Computed values

r2SCAN+D4+SOC predicts that NaThCuS3 [Cmcm] has a calculated band-gap energy of 2.16 eV.
r2SCAN predicts that Sr2SnTiO6 [P4/mmm] has a calculated band-gap energy of 2.33 eV.
LDA gives Sn2GeTe3 [P-3m1] a calculated band-gap energy of 0.00 eV.
PBE+D3(BJ) predicts that 1T-PtS2 [P-3m1] (on the lattice of PtSe2) has a calculated band-gap energy of 0.22 eV. In the lab, unstrained PtS2 (P-3m1) shows a band gap of 0.7 eV (powder, quoted from Hulliger).
HSE06@PBE predicts that trigonal Al3P2As [#156] (+2.25% shear strain between [11-20] and [1-100]) has a calculated band-gap energy of 1.89 eV.
PBE gives tetragonal BaTiGe [#129] a calculated band-gap energy of 0.00 eV.
PBEsol gives monoclinic CuCrO2 [#12] (-0.5% biaxial strain in the (001) plane) a calculated band-gap energy of 1.15 eV. As measured, unstrained CuCrO2 (R-3m) has a band gap of 3.2 eV.
r2SCAN predicts that columbite TiO2 (-3% uniaxial strain along [010]) has a calculated band-gap energy of 2.94 eV. As measured, TiO2 (Pbcn) has a band gap of 3.18 eV (powder, nanostructure, valence-loss EELS and UV-VIS diffuse reflectance).
PBE predicts that orthorhombic Ga3N2As [#44] (+6.75% shear strain between [100] and [010]) has a calculated band-gap energy of 0.00 eV.
LAK gives tetragonal La2ZnTi3O10 [#119] (+1% biaxial strain in the (001) plane) a calculated band-gap energy of 2.68 eV.
PBE0@PBE gives Ga5AlP6 [Cm] (+2% biaxial strain in the (001) plane) a calculated band-gap energy of 2.74 eV.
PBE predicts that MgF2 [Pa-3] has a calculated band-gap energy of 7.04 eV. When MgF2 (P42/mnm) is measured, the band gap is 12.0 eV.
PBE gives WMoN2 [P3m1] (+2.4% biaxial strain in the (0001) plane, other dimensions held) a calculated band-gap energy of 0.00 eV.
PBE gives Cs3Bi [Fm-3m] (at 2 GPa) a calculated band-gap energy of 0.76 eV. When Cs3Bi (β, Fm-3m) at ambient pressure is measured, the band gap is 0.55 eV.
HSE06@PBE predicts that In2Ga2SSe3 [P3m1] (+2.4% biaxial strain in the (0001) plane, other dimensions held) has a calculated band-gap energy of 0.78 eV.
HSE06 gives monoclinic CsBi [#14] a calculated band-gap energy of 0.73 eV.
MS2 gives hexagonal Co2CO [#187] a calculated band-gap energy of 0.00 eV.
PBEsol0 gives GeC [P3m1] a calculated band-gap energy of 3.57 eV.
WC predicts that wurtzite MgO [#186] has a calculated band-gap energy of 3.37 eV. As measured, MgO (rock-salt, Fm-3m) has a band gap of 7.8 eV (approximate).
PBEsol gives trigonal GaAl2As3 [#156] a calculated band-gap energy of 1.06 eV.
HSE06+D3(BJ) predicts that trigonal ordered HgSe0.25Te0.75 [#156] has a calculated band-gap energy of 0.00 eV.
HSE06@PBE gives tetragonal RbLaAu4O8 [#82] (-3.6% biaxial strain in the (001) plane) a calculated band-gap energy of 2.99 eV.
PBE predicts that monoclinic CdHgZn2S4 [#8] (at 1.5 GPa) has a calculated band-gap energy of 0.86 eV.
SCAN predicts that rhombohedral SbInNi2O6 [#146] (+3% biaxial strain in the (0001) plane) has a calculated band-gap energy of 1.02 eV.